{"compound": "PbSeBr6", "space_group": "R-3", "method": "r2SCAN+rVV10", "theoretical least direct gap [eV]": 1.48, "theoretical band gap with spin-orbit coupling [eV]": 1.16}
{"compound": "C₁₆H₈Ag₂F₆N₂O₄", "space_group": "C2/c", "method": "HSE06", "theoretical least direct gap [eV]": 2.40, "theoretical band gap with spin-orbit coupling [eV]": 2.36}
{"compound": "CoCs₄O₄", "space_group": "I4̄2m", "method": "HSE06", "theoretical least direct gap [eV]": 3.31}
{"compound": "F₈Np₂Rb", "space_group": "C2/m", "method": "HSE06", "theoretical least direct gap [eV]": 0.36}
{"compound": "As₂Ba", "space_group": "Pc", "method": "GW (G₀W₀@r2SCAN)", "theoretical least direct gap [eV]": 0.95, "quasiparticle weight at valence top": 0.74, "quasiparticle weight at conduction bottom": 0.76, "theoretical band gap with spin-orbit coupling [eV]": 0.92, "theoretical least direct gap with spin-orbit coupling [eV]": 0.92}
{"compound": "RbBr·H₂O", "space_group": "Pmma", "method": "HSE06", "theoretical least direct gap [eV]": 5.58, "theoretical band gap with spin-orbit coupling [eV]": 5.46, "theoretical least direct gap with spin-orbit coupling [eV]": 5.46}
{"compound": "Na₂CuV₂O₄F₆·2H₂O", "space_group": "P2₁/c", "method": "HSE06", "theoretical least direct gap [eV]": 4.09}
{"compound": "ordered Mg₀.₅Hg₀.₅SeO₄", "space_group": "C2/m", "method": "r2SCAN", "theoretical least direct gap [eV]": 2.84, "theoretical band gap with spin-orbit coupling [eV]": 2.54}
{"compound": "CuRb₂Se₄Ta", "space_group": "Fddd", "method": "HSE06", "theoretical least direct gap [eV]": 3.08, "theoretical band gap with spin-orbit coupling [eV]": 2.86, "theoretical least direct gap with spin-orbit coupling [eV]": 3.03}
{"compound": "type-V clathrate elemental silicon", "space_group": "P6₃/mmc", "method": "HSE06", "theoretical least direct gap [eV]": 1.98, "theoretical band gap with spin-orbit coupling [eV]": 1.97, "expt.": "Si (diamond cubic, Fd-3m): band gap 1.1 eV; Si (phase not stated): smallest direct gap 3.4 eV (4.2 K, at Γ point)"}
{"compound": "Mg₂S₈Sc₃Ti", "space_group": "R3̄m", "method": "HSE06", "theoretical least direct gap [eV]": 2.10}
{"compound": "Na2NbI6", "space_group": "R-3", "method": "HSE06", "theoretical least direct gap [eV]": 1.14}
{"compound": "dibismuth trisulfate", "space_group": "C2/c", "method": "HSE06", "theoretical least direct gap [eV]": 5.84, "theoretical band gap with spin-orbit coupling [eV]": 4.61, "theoretical least direct gap with spin-orbit coupling [eV]": 4.72}
{"compound": "Ba₂O₃Sr", "space_group": "P3̄m1", "method": "GW (G₀W₀@r2SCAN)", "theoretical least direct gap [eV]": 4.33, "quasiparticle weight at valence top": 0.76, "quasiparticle weight at conduction bottom": 0.84, "theoretical band gap with spin-orbit coupling [eV]": 4.29, "theoretical least direct gap with spin-orbit coupling [eV]": 4.29}
{"compound": "NbO₄V", "space_group": "I4₁md", "method": "HSE06", "theoretical least direct gap [eV]": 2.44}
{"compound": "K2CuNbS4", "space_group": "Fddd", "method": "HSE06", "theoretical least direct gap [eV]": 2.78, "theoretical band gap with spin-orbit coupling [eV]": 2.40}
{"compound": "Ca₂NaOSb", "space_group": "P4/mmm", "method": "HSE06", "theoretical least direct gap [eV]": 1.35, "theoretical band gap with spin-orbit coupling [eV]": 1.17, "theoretical least direct gap with spin-orbit coupling [eV]": 1.17}
{"compound": "AcAlO₈P₂", "space_group": "C2/m", "method": "HSE06", "theoretical least direct gap [eV]": 6.92, "theoretical band gap with spin-orbit coupling [eV]": 6.93, "theoretical least direct gap with spin-orbit coupling [eV]": 6.93}
{"compound": "BaTcBr6", "space_group": "C2/m", "method": "HSE06", "theoretical least direct gap [eV]": 2.38}
{"compound": "Bi₂S₈Sn₅", "space_group": "P3̄m1", "method": "HSE06", "theoretical least direct gap [eV]": 0.36, "theoretical band gap with spin-orbit coupling [eV]": 0.00}
{"compound": "K2BrClF8", "space_group": "Immm", "method": "HSE06", "theoretical least direct gap [eV]": 4.98, "theoretical band gap with spin-orbit coupling [eV]": 4.94}
{"compound": "BrCl₅Rb₂Si", "space_group": "I4mm", "method": "r2SCAN+rVV10", "theoretical least direct gap [eV]": 3.02}
{"compound": "AcH₄Ir", "space_group": "C2/c", "method": "HSE06", "theoretical least direct gap [eV]": 2.28, "theoretical band gap with spin-orbit coupling [eV]": 1.96, "theoretical least direct gap with spin-orbit coupling [eV]": 1.97}
{"compound": "Br₈CdGe₃", "space_group": "R3̄m", "method": "r2SCAN+rVV10", "theoretical least direct gap [eV]": 2.77}